Calculated properties

According to r2SCAN+rVV10, fcc Ca has an elastic constant C33 of 22.8 GPa, an elastic constant C44 of 16.5 GPa and an elastic constant C66 of 16.5 GPa. Measurements on Ca (Fm-3m) find a C44 of 14 GPa (single crystal).

According to MS2, stephanite (Ag₅SbS₄) (remark: it relaxed far from the starting structure) has a lattice constant a of 7.760 Å, a lattice constant b of 12.420 Å and a lattice constant c of 8.424 Å. As measured, it has a = 7.833, b = 12.458, c = 8.527 Å (diffraction, on the paper's own axes).

According to optB86b-vdW, CdCl2 [R-3m] has a volume of 24.9 Å³/atom. In the lab, CdCl2 (R-3m) shows a volume of 24.94 Å³/atom (diffraction).

At the r2SCANh level, hexagonal Pd₂Ge [#189] shows a net magnetic moment of 0.00 μB/atom.

According to rVV10, LiH [#225] has a longitudinal speed of sound of 10.6 km/s, a transverse speed of sound of 7.16 km/s and a Debye temperature of 1157 K. Measurements on LiH (Fm-3m) find a longitudinal speed of sound of 10.05 km/s (polycrystal, 298 K, 7Li isotope, ultrasound), a transverse speed of sound of 6.83 km/s (polycrystal, 298 K, 7Li isotope, Voigt average of single-crystal constants, ultrasound) and a Debye temperature of 953 K (0 to 300 K, calorimetric, 7Li isotope, average over 0-300 K).

At the DFT (LDA) level, InCsCl₃ [#87] shows a formation energy of -1.65 eV/atom.

At the vdW-DF3-opt2 level, Cu₃SbSe₃ [#62] shows a computed least direct gap of 0.62 eV.

According to revPBE, 2D layered perovskite Cs₃Sb₂I₉ has a formation energy of -0.91 eV/atom.